{"formula": "Bi2O2Se", "sg": "I4/mmm, tetragonal", "xc": "DFT (PBEsol)", "volume [Å³ per atom]": 18, "measured": "volume 18.49 Å³/atom (diffraction)"}
{"formula": "BaCa3Sn8", "sg": "R32, rhombohedral", "xc": "r2SCAN meta-GGA", "density of states within about 0.4 eV of the Fermi level [states/eV per atom]": 0.229}
{"formula": "MgGa3O", "sg": "Pm-3m, cubic", "xc": "r2SCAN+rVV10", "volume [Å³ per atom]": 17}
{"formula": "K2Na2OSe", "sg": "P4mm, tetragonal", "case": "+0.8% biaxial strain in the (100) plane", "xc": "r2SCAN+D4", "theoretical smallest direct gap [eV]": 2.345}
{"formula": "YCo3B2", "sg": "P6/mmm, hexagonal", "case": "at 5 GPa", "xc": "HSEsol", "density of states within about 0.2 eV of the Fermi level [states/eV per atom]": 0.297}
{"formula": "SrMg2Ti2O7", "sg": "Imm2, orthorhombic", "case": "at 8 GPa", "xc": "r2SCAN meta-GGA", "longest distance from Mg to its first shell of neighbours [Å]": 2.162, "change in volume [%]": -4.976}
{"formula": "Ni3Ag3Sn2", "sg": "P-6m2, hexagonal", "xc": "r2SCAN+rVV10", "formation energy [eV per atom]": 0.1}
{"formula": "KTlH2Cl4", "sg": "I422, tetragonal", "xc": "PET-MAD-S 1.6 (machine-learned potential)", "formation energy [eV per atom]": -1.2}
{"formula": "Mg2C3", "sg": "C2/m", "case": "+3.6% uniaxial strain along [001]", "xc": "HSE06 hybrid DFT", "remark": "without LO-TO splitting", "highest zone-center phonon [cm⁻¹]": 1742}
{"formula": "In2GaTe2Se", "sg": "P-3m1, trigonal", "case": "+1.5% biaxial strain in the (11-20) plane", "xc": "r2SCAN meta-GGA", "remark": "doubtful", "density of states within about 0.2 eV of the Fermi level [states/eV per atom]": 0.410}
{"formula": "Nb3W2Mo2", "sg": "R-3m, rhombohedral", "xc": "HSE06 hybrid DFT", "formation energy [eV per atom]": -0.1}
{"formula": "wurtzite InN", "sg": "P63mc", "case": "+5.4% shear strain between [1-100] and [11-20]", "xc": "DFT (PBEsol)", "energy relative to the unstrained cell [meV/atom]": 7.539, "shear stress [GPa]": 2.920}
{"formula": "Pt5Cu", "sg": "Cmmm, orthorhombic", "xc": "EAM (force field)", "lowest optical phonon at the zone centre (negative if imaginary) [cm⁻¹]": 92.67}
{"formula": "TiVN", "sg": "P4/nmm, tetragonal", "xc": "DFT (PBEsol)", "remark": "without LO-TO splitting", "highest zone-center phonon [cm⁻¹]": 646}
{"formula": "RbHS", "sg": "R3m", "xc": "HSE06 hybrid DFT", "volume [Å³ per atom]": 27}
{"formula": "SnHg2Se2Te", "sg": "Imm2, orthorhombic", "xc": "r2SCAN meta-GGA", "remark": "doubtful: it relaxed to a cell whose proportions differ from the given one's by over 8%", "bulk modulus [GPa]": 23}
{"formula": "L12 LaSn3", "sg": "Pm-3m", "xc": "HISS", "remark": "doubtful", "density of states within about 0.2 eV of the Fermi level [states/eV per atom]": 0.467}
{"formula": "Pt2Al3", "sg": "P-3m1, trigonal", "xc": "HSE06 hybrid DFT", "volume [Å³ per atom]": 16}
{"formula": "Sr2N2Cl", "sg": "C2/c, monoclinic", "case": "on the lattice of Ba2N2Cl", "xc": "SG4", "theoretical band gap [eV]": 0.0}
{"formula": "RbCaCO3F", "sg": "P-6m2", "xc": "r2SCAN meta-GGA", "static dielectric constant": 7}
{"formula": "In2PtAg", "sg": "P4/mmm, tetragonal", "xc": "WC", "remark": "doubtful: it relaxed to a cell whose proportions differ from the given one's by over 8%", "density of states within about 0.2 eV of the Fermi level [states/eV per atom]": 0.322, "mean Fermi velocity [10⁵ m/s]": 8.506}
{"formula": "PtAu2", "sg": "I4/mmm, tetragonal", "xc": "DFT (PBEsol)", "volume [Å³ per atom]": 16}
{"formula": "monoclinic As2Se3", "case": "-2% uniaxial strain along [001]", "xc": "HSE06+D3(BJ)", "remark": "without LO-TO splitting", "highest zone-center phonon [cm⁻¹]": 295}
{"formula": "Pb5SSe2Te2", "sg": "I4mm", "xc": "rev-vdW-DF2", "theoretical band gap [eV]": 0.4}